| crystal | space group | lab value | functional | result |
|---|---|---|---|---|
| gallium fluoride | Cmcm | GaF3 (R-3c): bulk modulus = 28 GPa (powder, angle-dispersive X-ray diffraction up to 10 GPa) | r²SCAN | B0 48 GPa |
| ordered Sr0.5Ca0.5AgZn | P-3m1 | - | r²SCAN | nearest-neighbour Ag–Zn distance 2.64 Å; nearest-neighbour Ca–Zn distance 3.18 Å; nearest-neighbour Sr–Ag distance 3.46 Å |
| LaFe2B6 | Immm | - | r²SCAN | B0 193 GPa |
| Rb2Y2PaS6 | C2/m | - | r2SCAN+rVV10 | electron occupation of the 3p subshell per sulfur atom 4.8; mean energy of the filled sulfur 3p states measured from the valence band edge -3.54 eV |